DFT results

## Ba2CoO3 (space group Immm)
hybrid DFT (HSE06) results
remark: doubtful
computed E_gap: 2.19 eV

## hexagonal Laves phase Be2V
DFT (r2SCAN) results
phonon resistivity ρph perpendicular to c at T = 300 K: 33.12 uOhm cm
phonon resistivity ρph parallel to c at T = 300 K: 18.91 uOhm cm
electron-phonon coupling constant λ: 0.176
300 K electron mean free path: 8.688 nm

## potassium rubidium scandium telluride K2RbSc3Te6 (space group Cm)
PET-OMat-S (machine-learned potential) results
isotropic aggregate VS: 1.963 km/s
elastic Debye temperature θD: 200.9 K

## YZn3Ga4 (space group P4/mmm)
PET-OMat-S (machine-learned potential) results
stiffness matrix element C44: 26.76 GPa
νH: 0.336
vL (polycrystal): 3.892 km/s
isotropic aggregate VS: 1.933 km/s
elastic Debye temperature θD: 243.3 K

## lithium scandium niobium oxide LiSc2NbO6 (space group R3)
PBEsol0+SOC results
mean atomic volume: 11.2 Å³ per atom

## 2H-tungsten(IV) sulfide (space group P6_3/mmc), at 1.5 GPa
PBEsol on HSE06 bands+SOC results
μn (directional avg., T = 300 K): 265.0 cm²/(V s)
basal-plane component of the electron mobility tensor at 300 K: 258.6 cm²/(V s)
electron mobility (∥ c, 300 K): 277.9 cm²/(V s)
one-third of the trace of the hole mobility tensor at 300 K: 1128 cm²/(V s)
hole drift mobility μp (⊥ c, T = 300 K): 1341 cm²/(V s)
c-axis hole mobility at 300 K: 700.4 cm²/(V s)

## SrPbWMoO8 (space group I-4), on the lattice of BaSrWMoO8
DFT (r2SCAN) results
computed direct band gap: 3.929 eV

## Mn-Ga compound MnGa4 (space group Im-3m), +2% biaxial strain in the (111) plane, other dimensions held
DFT (r2SCAN) results
net magnetic moment μ: 0.00 μB/atom

## Cd4S2SeTe (space group R3m), +1.5% uniaxial strain along [1-100]
DFT-PBEsol results
remark: without LO-TO splitting
highest phonon wavenumber at q = 0 (without LO–TO splitting): 284 1/cm

## AlBN2 (space group Cm), +0.5% biaxial strain in the (100) plane
DFT (LDA) results
strain energy: 0.748 meV/atom
avg. in-plane stress (+ = tension): 2.754 GPa

## CsGaCdBr6 (space group P312), on the lattice of CsScCdBr6
MACE-MPA-0 (machine-learned potential) results
remark: without LO-TO splitting
highest phonon wavenumber at q = 0 (without LO–TO splitting): 185 1/cm

## AgAlSe2 (space group P3m1), -0.75% uniaxial strain along [1-100]
revTPSS results
mean atomic volume: 21.1 Å³ per atom
lab value: unstrained AgAlSe2 (I-42d): volume = 23.83 Å³/atom (diffraction)

## Li4CuNBrCl (space group Imm2)
WC results
mean atomic volume: 16.4 Å³ per atom

## ordered W0.375Mo0.625 (space group P4/mmm)
optB88-vdW results
mean atomic volume: 15.9 Å³ per atom

## strontium silver telluride SrAg2Te2 (space group I4/mmm)
DFT-PBEsol results
elastic Debye temperature θD: 168.2 K

## CeCuOTe (space group P4/nmm)
DFT (r2SCAN) results
mean atomic volume: 20.0 Å³ per atom

## InGa2BSb3P (space group Cm)
CAM-B3LYP results
mean atomic volume: 25.2 Å³ per atom

## bismuth trisulfide (Bi2S3) (space group R-3c)
HISS+SOC results
computed direct band gap: 1.028 eV
lab value: Bi2S3 (Pnma): smallest direct gap = 1.7 eV (electrodeposited film)

## cadmium tin selenide CdSnSe2 (space group P4/mmm), on the lattice of CdHgSe2
DFT (r2SCAN) results
remark: without LO-TO splitting
highest phonon wavenumber at q = 0 (without LO–TO splitting): 150 1/cm

## Pb2TeCl2 (space group R-3m)
vdW-DF3-opt2 results
direction-averaged hole mass mh (harmonic mean): 1.050 m₀
GH: 11.55 GPa
VRH Young's modulus: 29.76 GPa
stiffness matrix element C11: 52.13 GPa
stiffness matrix element C12: 16.92 GPa

## scandium hafnium nitride Sc2HfN3 (space group Immm)
DFT (r2SCAN) results
min. optical phonon freq. at Γ (imag. as negative): 182.2 1/cm

## W-Ag-Rh compound W2AgRh (space group Pmm2), on the lattice of W2IrRh
DFT (LDA) results
electronic density of states near the Fermi level (within about 0.2 eV): 0.647 states/eV per atom
average vF: 4.130 10⁵ m/s

## zirconium molybdenum sulfide ZrMo2S8 (space group P-3m1)
SCAN0 results
computed E_gap: 1.86 eV

## cobalt nickel sulfide CoNi3S4 (space group P-43m)
DFT (r2SCAN) results
electronic density of states near the Fermi level (within about 0.2 eV): 0.583 states/eV per atom
spin polarisation near the Fermi level: 52.33 %
largest atomic spin magnetic moment: 1.483 Bohr magnetons